Within HSE, InGa3Al4N2As6 (space group Cm, #8) is found to have a calculated smallest direct gap of 0.853 eV.

MgH2 (space group Fm-3m) was studied in GGA-PBEsol, where its Poisson's ratio (Hill average) equals 0.339.

the Y-Pt-Ga compound Y2Pt2Ga3 (space group C2/m, #12) was studied in SevenNet-l3i5 (machine-learned potential) (remark: without LO-TO splitting), where its top optical phonon equals 185 cm-1.

Within EAM (force field), the Mg-Ni compound MgNi2 (space group Pnma, #62) is found to have a volume of 15.3 Å³/atom. In the lab, MgNi2 (P63/mmc) shows a volume of 13.29 Å³/atom (diffraction).

Within r2SCAN+rVV10, Sc3AuGa3Ge2 (space group P-62m) is found to have a volume of 17.8 Å³/atom.

Within r2SCAN+rVV10, WMo3S2Te6 (space group Imm2, #44) is found to have an energy of formation of -0.40 eV/atom.

Na2SeS (space group P63mc, #186) (+1.6% biaxial strain in the (10-10) plane, other dimensions held) was studied in vdW-DF2, where its mean electron mass equals 0.36 m_e.

the rubidium sodium zinc oxide RbNaZn3O4 (space group Cm, #8) was studied in r²SCAN, where its mean electron mass equals 0.29 m_e.

Sn2GeZnSe4 (space group Pm, #6) was studied in rev-vdW-DF2, where its calculated band gap equals 0.27 eV.

Within r2SCAN+rVV10, HfVSe2Te2 (space group Cm, #8) is found to have a spin polarisation near the Fermi level of 53.06 % and a largest spin moment on one atom of 1.635 μB.

Within GLLB-SC, Pb4GeTe5 (space group I4, #79) is found to have a mean electron mass of 0.26 m_e.

Zn4SSe3 (space group P3m1, #156) was studied in PET-OMat-S (machine-learned potential), where its shear modulus (Hill average) equals 27.94 GPa, its Young's modulus (Hill average) equals 72.15 GPa, its elastic constant C11 equals 96.37 GPa, its elastic constant C12 equals 41.77 GPa, its elastic constant C13 equals 32.17 GPa and its elastic constant C33 equals 113.5 GPa.

Within r2SCAN+D3(BJ), C10H14O4Pt (space group P-1) (at 2 GPa) (remark: doubtful) is found to have a hole mass (harmonic mean over directions) of 1.672 m_e.

the Ni-Cu-Sn compound NiCuSn2 (space group P21/m, #11) was studied in HSE, where its density of states within about 0.2 eV of the Fermi level equals 0.270 states/eV per atom.

Within PET-OMat-S (machine-learned potential), the Mo-Co compound Mo8Co (space group I4/mmm, #139) is found to have a shear modulus (Hill average) of 80.24 GPa, a Young's modulus (Hill average) of 215.7 GPa, an elastic constant C11 of 338.4 GPa, an elastic constant C12 of 168.5 GPa, an elastic constant C13 of 173.1 GPa and an elastic constant C33 of 373.7 GPa.

Within r2SCAN-L, Zr8C4O (space group P-4m2, #115) (+1.5% biaxial strain in the (001) plane) is found to have a density of states within about 0.4 eV of the Fermi level of 0.540 states/eV per atom.

BaCu2SnGe (space group I4mm) was studied in HSE, where its density of states within about 0.2 eV of the Fermi level equals 0.325 states/eV per atom.

the Ta-Nb compound Ta5Nb3 (space group Im-3m, #229) was studied in HSE (remark: without LO-TO splitting), where its top optical phonon equals 203 cm-1.

C20H20S2 (space group P-1) (at 2 GPa) was studied in rVV10 (remark: doubtful), where its hole mass (harmonic mean over directions) equals 2.086 m_e.

Within PBE0-1/3+SOC, Ge4H11NO2Te (space group Pmn21, #31) is found to have a calculated band gap of 5.08 eV.

Within r²SCAN, Na2ZnMnCl6 (space group R3) is found to have a net moment of 0.50 μB/atom.

CuCNS (space group P63mc, #186) (-2.4% uniaxial strain along [1-100]) was studied in GGA-PBEsol, where its calculated band gap equals 1.83 eV. Measurements on unstrained CuCNS (P63mc) find a band gap of 3.6 eV.

Within PET-MAD-S 1.6+D3(BJ) (machine-learned potential), La4SiGeBr4 (space group P2/m) (+3.6% shear strain between [100] and [010]) is found to have an energy relative to the unstrained cell of 3.104 meV/atom and a shear stress of 0.843 GPa.

the Nb-Mn-Co-Zn compound Nb3Mn5Co3Zn (space group P3m1, #156) (+1.5% uniaxial strain along [0001], other dimensions held) was studied in PET-OMat-S (machine-learned potential), where its energy relative to the unstrained cell equals 2.636 meV/atom and its uniaxial stress, positive in tension equals 4.307 GPa.